crystal, space group, case, method, remark, result, measured
Nb2CO2, -, "sheet, both in-plane lattice constants changed by -1%", DFT-PBE, -, electron work function 5.80 eV, -
PbRe2O6, R-3m, +1.2% uniaxial strain along [0001], DFT-r2SCAN, -, D(E) averaged from about 0.4 eV below to about 0.4 eV above EF 0.384 states/eV per atom, -
orthorhombic Ag2NiSn, Pmmn, -, PET-OMat-S (machine-learned potential), -, mean atomic volume 17.0 Å^3/atom, -
rhombohedral Si3GeO8, R-3, biaxially strained by +1.5% in the (0001) plane, CHGNet 0.3.0 (machine-learned potential), -, strain energy 4.632 meV/atom; average in-plane stress (σxx + σyy)/2 (tensile > 0) 5.522 GPa, -
CsCl-type TiRh, -, -, optB88-vdW, -, D(E) averaged from about 0.2 eV below to about 0.2 eV above EF 1.563 states/eV per atom, -
high-temperature clinoenstatite (magnesium metasilicate), C2/c, biaxially strained by +1.5% in the (001) plane, DFT-PBE, -, mean atomic volume 11.4 Å^3/atom, unstrained MgSiO3 (Pbca): volume 10.42 Å³/atom (diffraction)
monoclinic Hf3ZrS6Se2, Pm, biaxially strained by +1.5% in the (001) plane, PET-MAD-S 1.6+D3(BJ) (machine-learned potential), -, strain energy 4.776 meV/atom; average in-plane stress (σxx + σyy)/2 (tensile > 0) 2.161 GPa, -
tetragonal ReMoO6, P4/nmm, -, SevenNet-l3i5 (machine-learned potential), -, Hill shear modulus 72.01 GPa; modulus of elasticity (Hill average) 183.2 GPa; highest Gamma-point phonon wavenumber of the calculated cell 885.8 cm-1; polycrystalline Poisson's ratio ν (Hill average) 0.272; polycrystalline longitudinal sound velocity 6.445 km/s; vt (polycrystal) 3.607 km/s, -
cubic Co4Mn3Al, Im-3m, -, DFT-r2SCAN, -, E_form -0.26 eV per atom, -
trigonal La2YAlO6, P3m1, -, DFT-PBE, -, ρ 5.678 g cm⁻³; mean distance to the closest neighbouring atom 2.200 Å; lattice constant a 3.731 Å; lattice constant c 11.88 Å; ⟨d⟩ from the Al site to its 4 NNs 2.065 Å, -
PTaBr8, P2/m, -, DFT (LDA), doubtful: the gap is so narrow that the bands may be inverted, average electron effective mass 0.42 m₀, -
tetragonal lead zirconate, P4mm, -, DFT-PBE, -, lattice constant a 4.164 Å; lattice constant c 4.319 Å; ρ 7.683 g cm⁻³; mean distance to the closest neighbouring atom 2.150 Å; d_min(Pb–first shell) 2.576 Å; longest Pb bond length in the first coordination shell 2.576 Å, PbZrO3 (Pbam): density 8.3 g/cm³
VNbCN, P-6m2, -, DFT-PBEsol, -, calculated bandgap energy 0.00 eV, -
molybdenum diselenide, -, "sheet, both in-plane lattice constants changed by +1.5%", DFT-r2SCAN, -, electron work function 5.45 eV, -
orthorhombic GaScAlN3, Imm2, -, DFT (LDA), -, hole effective mass mh* harmonically averaged over directions 0.514 m₀, -
tetragonal Ti2Ag, I4/mmm, under an applied pressure of 1.5 GPa, SCAN, -, average vF 3.779 10⁵ m/s, -
NbCo6Ge6, P6/mmm, on the lattice of NbRh6Ge6, DFT-r2SCAN, -, D(E) averaged from about 0.4 eV below to about 0.4 eV above EF 0.808 states/eV per atom, -
hexagonal Ni2SSe, P-6m2, -, MACE-MPA-0 (machine-learned potential), -, E_form -0.24 eV per atom, -
AgNO2, Imm2, -1.2% uniaxial strain along [100], r²SCAN+D3(BJ), -, hole effective mass mh* harmonically averaged over directions 1.573 m₀; strain energy 0.135 meV/atom; stress along the uniaxial loading direction (positive for tension) -0.287 GPa, -
ferroelectric lithium tantalate, R3c, -, DFT-PBEsol, -, B0 128 GPa, "bulk modulus 124.6 GPa (single crystal, 298 K, constant E, Reuss value from measured single-crystal elastic constants)"
tetragonal TiMoN2, P4/mmm, -, DFT-PBEsol, -, mean atomic volume 9.6 Å^3/atom, -
trigonal Ti2S3Se, P3m1, biaxially strained by +1.5% in the (0001) plane, rev-vdW-DF2, -, strain energy 3.512 meV/atom; average in-plane stress (σxx + σyy)/2 (tensile > 0) 2.127 GPa, -
trigonal RbAgBr2, P-3m1, -, DFT-PBEsol, -, E_form -1.07 eV per atom, -
hexagonal ZrSiC2, P63mc, biaxially strained by +3% in the (0001) plane, DFT-PBEsol, doubtful, mean high-frequency relative permittivity 13.63; isotropically averaged refractive index n(λ → ∞) 3.691, -
cubic iron arsenide, F-43m, -, DFT-r2SCAN, -, mean atomic volume 17.6 Å^3/atom, FeAs (Pnma): volume 13.81 Å³/atom (diffraction)
tungsten, -, biaxially strained by -2% in the (001) plane, DFT-PBEsol, -, mean atomic volume 15.4 Å^3/atom, unstrained W (Im-3m): volume 15.85 Å³/atom (diffraction)
tetragonal calcium lanthanum sulfide, I-42d, biaxially strained by -1% in the (001) plane, DFT-PBEsol, -, lattice constant a 8.461 Å; lattice constant c 8.652 Å; ρ 4.784 g cm⁻³; mean distance to the closest neighbouring atom 2.839 Å; d_min(La–first shell) 2.860 Å; longest La bond length in the first coordination shell 3.051 Å, unstrained CaLa2S4 (I-43d): density 4.524 g/cm³
rhombohedral ScBi2AlO6, R3, -, SCAN, doubtful, hole effective mass mh* harmonically averaged over directions 2.608 m₀, -
rhombohedral In2Ga5As7, R3m, -, DFT (LDA), -, mean atomic volume 23.8 Å^3/atom, -
Sc2H3P3O9, P63/m, -, DFT-HSE06, -, calculated bandgap energy 6.67 eV, -
beta-Sn, I41/amd, -, PET-OMat-S (machine-learned potential), without LO-TO splitting, highest-frequency Γ mode without LO–TO splitting 113 cm-1, "highest zone-centre phonon 125.1 cm⁻¹ (beta-Sn, body-centred tetragonal, 300 K, Raman scattering)"
monoclinic CrPdOSe, Cm, [010]–[100] shear strain: +3.38%, PET-OMat-S (machine-learned potential), doubtful: it relaxed to a cell whose proportions differ from the given one's by over 8%, strain energy 2.028 meV/atom; shear stress component 0.985 GPa, -